DFT results

Hf-Ru-Co compound Hf₃Ru₂Co (space group P4/mmm) by SOGGA -> enthalpy of formation -0.6 eV atom⁻¹
Ta₃AlC₂ MAX phase, at 4 GPa by PBEsol (remark: without LO-TO splitting) -> highest phonon wavenumber at q = 0 (without LO–TO splitting) 722 cm^-1
Ta-V-W compound TaVW₂ (space group P2/m) by PBEsol -> isotropic Poisson ratio (VRH) 0.355, aggregate compressional wave velocity V_P 4.803 km s⁻¹, aggregate shear-wave velocity V_S 2.277 km s⁻¹, Debye temperature from elastic constants 306.2 K
titanium hafnium boride (TiHf₂B₆) (space group P6/mmm) by r2SCAN -> V/N 9 Å³ per atom
Ti-Ni-In-Bi compound Ti₂Ni₂InBi (space group I4̄2d) by GW (G0W0@r2SCAN) -> calculated bandgap 0.8 eV
Hg2WMoN4 (space group P-6m2) by r2SCAN -> calculated bandgap 0.0 eV
τ-MnAl (space group P4/mmm), -0.8% biaxial strain in the (110) plane by HSE06 (remark: doubtful) -> lowest zone-centre optic mode frequency (negative when imaginary) 252.4 cm^-1
niobium nickel silicide (Nb₂NiSi₂) (space group Immm) by AM05 -> DOS within ~0.2 eV of E_F 0.296 states/eV per atom
MgLu2GeO6 (space group R3) by PBEsol -> ε(0) 14
barium strontium hafnium oxide (BaSrHf₂O₆) (space group R3), +1.5% shear strain between [0001] and [11-20] by HSE06 -> calculated direct band gap 6.132 eV
sodium copper vanadium selenide (NaCu₂VSe₄) (space group P4̄2m), on the lattice of AgCu2VSe4 by HSE06 (remark: without LO-TO splitting) -> highest phonon wavenumber at q = 0 (without LO–TO splitting) 371 cm^-1
K2 Se1 Sn1 Te1 (space group P2₁/m) by PBEsol (remark: doubtful) -> direction-averaged optical dielectric constant 6.798, direction-averaged n(0) 2.607
lithium cadmium indium selenide (LiCdInSe₃) (space group Cm), -1.2% biaxial strain in the (001) plane by PBEsol (remark: doubtful) -> ε(0) 10
As1 Cd2 Sb3 Sn2 (space group C2), +3% uniaxial strain along [100] by HSE06 -> strain energy per atom 5.149 meV per atom, longitudinal stress in uniaxial tension (+) or compression (−) 1.611 GPa
Ba4Ge3O10 (space group I4/mmm), +1.5% uniaxial strain along [110], other dimensions held by PBEsol -> lowest zone-centre optic mode frequency (negative when imaginary) 63.20 cm^-1
Cd2 Mg3 S2 Te3 (space group R3m), +1% biaxial strain in the (0001) plane by PBEsol (remark: without LO-TO splitting) -> highest phonon wavenumber at q = 0 (without LO–TO splitting) 299 cm^-1
ZrSiTe (space group P4/nmm) by SCAN+rVV10 -> V/N 22 Å³ per atom; vs observed: volume = 21.58 Å³/atom (diffraction)
GaAlB2P4 (space group Pm), -0.8% biaxial strain in the (100) plane by HSE06 -> longest P–X distance (X = first-shell neighbor) 2.344 Å, lattice strain perpendicular to the (100) planes 0.347 %
Hf-Ta-V compound Hf₅Ta₃V₄ (space group I4mm) by HSEsol -> DOS within ~0.4 eV of E_F 0.890 states/eV per atom, energy relative to the composition-weighted average of Ta₂V and Hf₂V in their P4/nmm forms 63.33 meV per atom
tin germanide (SnGe₅) (space group Imm2), +3% biaxial strain in the (010) plane by HSE06 -> V/N 26 Å³ per atom
Ag1 Cu1 Fr2 Te4 Ti1 (space group C222) by PBEsol -> aggregate compressional wave velocity V_P 2.572 km s⁻¹, aggregate shear-wave velocity V_S 1.479 km s⁻¹, Debye temperature from elastic constants 151.7 K
lonsdaleite-type tin, -1.5% biaxial strain in the (0001) plane by MACE-MPA-0 (machine-learned potential) -> strain energy per atom 3.670 meV per atom, average in-plane stress (tensile positive) -1.126 GPa
lutetium rhodium fluoride (LuRhF₆) (space group R3̄) by PBEsol -> lowest zone-centre optic mode frequency (negative when imaginary) 98.26 cm^-1
V-Ta compound VTa (space group Cmmm), on the lattice of VMo by r2SCAN -> average distance from each atom to its closest neighbor 2.609 Å, average nearest-neighbor distance at the 8-coordinate Ta site 2.655 Å